optB86b-vdW run on L10 FePt (P4/mmm, no. 123) finished: average volume per atom = 13.7 Å^3/atom [lab value: volume 13.80 Å³/atom (diffraction)]
mBJ run on β-CdTeO3, geometry optimized with r2SCAN finished: computed minimum direct band gap = 3.74 eV
PET-OMAD, harmonic, on a structure that the potential relaxed and DFT didn't run on 2H-WSe2 (remark: without LO-TO splitting) finished: ω_max(Γ) = 304 cm⁻¹ [lab value: highest zone-centre phonon 310 cm⁻¹ (resonant Raman scattering)]
optB88-vdW run on Ti3AlC2 MAX phase finished: orientation-averaged shear modulus G = 126 GPa, Young's modulus (isotropic average) = 299 GPa, Poisson's ratio (polycrystalline average) = 0.185, elastic constant C11 = 352 GPa, elastic constant C12 = 76.0 GPa, elastic constant C13 = 70.2 GPa [lab value: shear modulus 124 GPa, Young's modulus 297 GPa, Poisson's ratio 0.2]
r2SCAN0 run on NaBaP3O9 (P212121, no. 19) finished: computed band gap = 8.73 eV
HSE06+D3 run on BaMgF4 (Cmc21, no. 36) finished: static εr = 10.6 [lab value: BaMgF4 (Cmc21): static permittivity 10 (film)]
G0W0@r2SCAN run on monoclinic GeP (C2/m), on the r2SCAN+rVV10 structure finished: computed band gap = 1.24 eV [lab value: band gap 0.9 eV]
r2SCAN+rVV10 run on corundum-type Ti2O3 finished: bulk modulus B = 237 GPa [lab value: bulk modulus 207.6 GPa (adiabatic)]
MS2 run on cubic Y2O3 (Ia-3) finished: average volume per atom = 14.8 Å^3/atom [lab value: volume 14.87 Å³/atom (diffraction)]
DFT (PBE) run on gamma-CuI (F-43m) finished: computed minimum direct band gap = 1.11 eV [lab value: band gap 3.12 eV]
revTPSS run on AuSe (C2/m, no. 12) finished: average volume per atom = 23.3 Å^3/atom [lab value: volume 23.02 Å³/atom (diffraction)]
rVV10 run on hexagonal Sc3In finished: local spin moment on Sc = 0.31 μ_B [lab value: ordered moment 0.066 μB (for Sc, magnetisation)]
r2SCAN+rVV10 run on CdO (Fm-3m) finished: cohesive energy (Ec) = 3.40 eV per atom [lab value: cohesive energy 3.2 eV per atom (rocksalt)]
HSE06+D3 run on Ba2HgS5 (Pnma) finished: average volume per atom = 26.4 Å^3/atom [lab value: volume 27.67 Å³/atom (293 K, diffraction)]
r2SCAN+D4 run on InNbO4 (P2/c) finished: bulk modulus B = 184 GPa [lab value: bulk modulus 179 GPa (wolframite)]
revPBE run on szomolnokite (FeSO4·H2O) (C2/c, no. 15) finished: lattice parameter a = 7.060 Å, b = 7.960 Å, cell length c = 7.896 Å, angle β between lattice vectors a and c = 114.41 ° [lab value: a = 7.086, b = 7.554, c = 7.78 Å (monoclinic kieserite type (alpha), single crystal, 293 K, C2/c setting, single-crystal XRD, on the paper's own axes)]
revPBE run on rock-salt KBr (remark: without LO-TO splitting) finished: ω_max(Γ) = 84 cm⁻¹ [lab value: KBr (Fm-3m): highest zone-centre phonon 115 cm⁻¹ (film, far-infrared transmission)]
r2SCAN+D3 run on Ti2SnC MAX phase (P63/mmc, no. 194) finished: bulk modulus B = 153 GPa [lab value: bulk modulus 152 GPa (MAX phase)]
vdW-DF2 run on spinel CdCr2Se4 (Fd-3m, no. 227) finished: bulk modulus B = 56 GPa [lab value: bulk modulus 81 GPa (powder, 300 K, synchrotron XRD in helium)]
BEEF-vdW, with its ensemble's spread run on rock-salt TaC finished: formation energy per atom = -0.57 eV per atom [lab value: formation enthalpy -143.6 kJ/mol (298 K)]
LAK run on Bi2WO6 (Pca21, no. 29) finished: lattice parameter a = 5.582 Å, b = 16.723 Å, cell length c = 5.620 Å [lab value: a = 5.434, b = 16.432, c = 5.456 Å (296 K, diffraction, on the paper's own axes)]
BEEF-vdW run on wurtzite ZnO finished: average volume per atom = 12.5 Å^3/atom [lab value: volume 11.80 Å³/atom (diffraction)]
DFT (PBE) run on zinc-blende ZnSe (F-43m) finished: average volume per atom = 23.6 Å^3/atom [lab value: volume 22.76 Å³/atom (diffraction)]
DFT (PBEsol) run on Li3NiCoMnO6 (C2, no. 5) (remark: in its own antiferromagnetic order) finished: net magnetic moment μ = 0.00 μ_B/atom